{"formula": "AlB5N6", "sg": "Amm2, orthorhombic", "xc": "PBE+D3(BJ)", "conduction-band effective mass [m_e]": 0.93}
{"formula": "alpha-GeTe", "sg": "R3m", "case": "+0.5% uniaxial strain along [11-20]", "xc": "DFT-PBEsol", "V/N [Å3/atom]": 26.2, "experiment": "unstrained GeTe (Fm-3m): volume = 27.16 Å³/atom (diffraction)"}